Calculated properties

Formula; Space group; Case; Functional; Remark; Result; expt.
AsSe; P3̄m1; -; LDA; -; volume 21.4 Å³/atom; AsSe (P21/c): volume 26.61 Å³/atom (diffraction)
CsMn₄O₈; I4/m; -; PBE+U; -; energy of formation -1.89 eV/atom; -
ZrPtS4; P-1; -; PET-OMAD-S+D3(BJ) (machine-learned potential); -; volume 18.8 Å³/atom; -
wurtzite BN; -; -; PBE; without LO-TO splitting; top optical phonon 1116 cm-1; BN (hexagonal, P63/mmc): highest zone-centre phonon 1370 cm⁻¹ (Lorentz oscillator parameters from literature infrared data)
Sc₅B₂N₇; C2/m; -; PBEsol; doubtful; mean electron mass 0.83 m_e; -
rock-salt SiC; -; -; PBEsol+D3; -; volume 8.2 Å³/atom; SiC (R3m): volume 10.36 Å³/atom (diffraction)
orthorhombic LiInSe₂; -; (010) plane strained biaxially by -3%; WC; -; theoretical smallest direct gap 1.627 eV; unstrained LiInSe2 (Pna21): band gap 2.86 eV
Y₂ScInN₄; R3̄m; -; r2SCAN; -; theoretical smallest direct gap 1.859 eV; -
YRu3Al2; P6/mmm; -; PBEsol; -; volume 16.6 Å³/atom; -
Mn2AlGa2; Cmmm; -; PBEsol; -; "density of states within about 0.2 eV of the Fermi level 0.609 states/eV per atom; spin polarisation near the Fermi level -25.58 %; largest spin moment on one atom 2.527 μB"; -
orthorhombic NiGe; Pnma; -; LDA (VWN); -; density of states within about 0.2 eV of the Fermi level 0.277 states/eV per atom; -
3R-NbSe₂; R3m; -; PBE+D3(BJ); -; "density of states within about 0.2 eV of the Fermi level 0.870 states/eV per atom; mean Fermi velocity 2.613 10⁵ m/s; Drude plasma energy (mean over directions) 3.059 eV; Drude plasma energy (in the basal plane) 3.440 eV; Drude plasma energy (along c) 2.099 eV; resistivity times mean free path, ρλ (mean over directions) 15.99 10⁻¹⁶ Ω m²"; NbSe2 (P63/mmc): plasma energy 1.21 eV (along c, from the integrated optical conductivity, on a single crystal), plasma energy 2.71 eV (in the basal plane, from the integrated optical conductivity, on a single crystal)
PtCd₂Zn; P4/mmm; under uniaxial strain of -2% in the [001] direction; PBEsol; -; "lattice constant a 3.518 Å; lattice constant c 5.547 Å; density 11.74 g/cm³; mean distance to the nearest neighbour 2.761 Å; shortest distance from Pt to its first shell of neighbours 2.774 Å; longest distance from Pt to its first shell of neighbours 2.842 Å"; -
SnGeBi4Te8; -; sheet; GLLB-SC; -; hole mass (harmonic mean over directions) 0.690 m_e; -
Mo3Fe3AlGe; Pm; +1.6% biaxial strain in the (010) plane; PBE; -; net moment 0.79 μB/atom; -
Ga₂SeTe₂; C2/m; -; PBE+D3(BJ); -; density of states within about 0.2 eV of the Fermi level 0.343 states/eV per atom; -
MoCrSe₆; Fm3̄m; -; PBE; -; net moment 0.20 μB/atom; -
PbBr₂; -; sheet; PBE0@PBE; -; electron affinity 3.57 eV; -
HfSiO₄; P4̄2₁m; P = 2.5 GPa; r2SCAN; -; "lattice constant a 4.469 Å; lattice constant c 5.946 Å; density 7.569 g/cm³; mean distance to the nearest neighbour 1.826 Å; shortest distance from O to its first shell of neighbours 1.774 Å; longest distance from O to its first shell of neighbours 2.039 Å"; HfSiO4 (hafnon, zircon type, I41/amd) at ambient pressure: density 7 g/cm³
CuZnS₂; Pmc2₁; under uniaxial strain of -1.5% in the [100] direction; PBE; -; "longest distance from S to its first shell of neighbours 2.351 Å; mean transverse strain 0.514 %"; -
Mo2SSe3; -; sheet, +1.6% biaxial strain in its plane; optB86b-vdW; doubtful; ionization energy 5.81 eV; -
TaPtSi₄; Amm2; -; r2SCAN; -; theoretical band gap 0.00 eV; -
ScMn₆Ge₆; P6/mmm; under uniaxial strain of +3% in the [11̄00] direction; PET-OMat-S (machine-learned potential); -; volume 14.5 Å³/atom; unstrained ScMn6Ge6 (P6/mmm): volume 14.33 Å³/atom (diffraction)
Ga₂AlSb₃; Imm2; under uniaxial strain of +3% in the [100] direction; vdW-DF-cx; doubtful; energy relative to the unstrained cell 6.039 meV/atom; -
WS₂; P6₃/mmc; under uniaxial strain of +4.5% in the [11̄00] direction; r²SCAN+rVV10; -; lowest optical phonon at the zone centre (negative if imaginary) 23.45 cm⁻¹; -
Sb₂S₃; -; sheet; PET-OMAD-S (machine-learned potential); -; mean in-plane Young's modulus of the sheet 50.97 N/m; -
Hg₂STe; P3m1; -; PET-MAD-S 1.6+D3(BJ) (machine-learned potential); -; "elastic constant C44 10.69 GPa; Poisson's ratio (Hill average) 0.372; longitudinal speed of sound in a polycrystal 2.885 km/s; transverse speed of sound in a polycrystal 1.303 km/s; elastic Debye temperature 140.5 K"; -
Sr2SeSO2; Cc; +3% biaxial strain in the (001) plane, other dimensions held; PBEsol; -; "energy relative to the unstrained cell 14.11 meV/atom; mean in-plane stress, positive in tension 3.506 GPa"; -
WRuIrCo; Pmmm; -; LDA; -; energy of formation -0.18 eV/atom; -
H2CdGeO4; Pm; +1% biaxial strain in the (001) plane; PBEsol; -; mean electron mass 0.25 m_e; -
PdCuSn₈; C222; -; r2SCAN; -; density of states within about 0.2 eV of the Fermi level 0.368 states/eV per atom; -
SiSn; Cm; -0.75% biaxial strain in the (001) plane; PBEsol; -; volume 26.3 Å³/atom; -